Computed values

formula  symmetry  case  functional  result  lab value
delta′-dititanium nitride(001) surface  -  4.4 Å thick film  PET-OMAD-S (machine-learned potential)  surface energy 1.8 J/m²  -
ordered Ge0.5Si0.5O2  Cmmm  neutral silicon vacancy (V(Si)), pure-element reservoirs, 24-atom supercell  MACE-MPA-0 (machine-learned potential)  formation energy 13.4 eV  -
K6Au2Si3Ge5  Pm  -  r²SCAN  energy of mixing from K3AuGe4 and K3AuSi4 in the Pmmn structure 5.301 meV/atom  -
MoSi7C8  R3m  nitrogen atom occupying a carbon lattice site (N(C)) (site 1 of 8), dopant: N, 3.12%  GGA-PBE  density of states within about 0.4 eV of the Fermi level 0.158 states/eV per atom  -
GaAlO3  R32  neutral Al-on-Ga antisite, 40-atom cell  GGA-PBEsol  mean outward shift of the defect site's first shell of neighbours -0.052 Å; largest shift of a host atom 0.064 Å  -
Ge7Si5  P1  neutral Ge vacancy (site 7 of 7), 24-atom cell  GGA-PBE  mean outward shift of the defect site's first shell of neighbours -0.164 Å; largest shift of a host atom 0.313 Å  -
wurtzite GaN  P63mc  (10-10) surface, 5.6 Å film  GGA-PBE  electron affinity 3.9 eV  electron affinity 4.06 eV ((10-10) face, scanning tunnelling spectroscopy in vacuum)
CoC2N2S2  C2/m  2D sheet, 2 layers thick  rVV10  largest spin moment on one atom 0.753 μB  -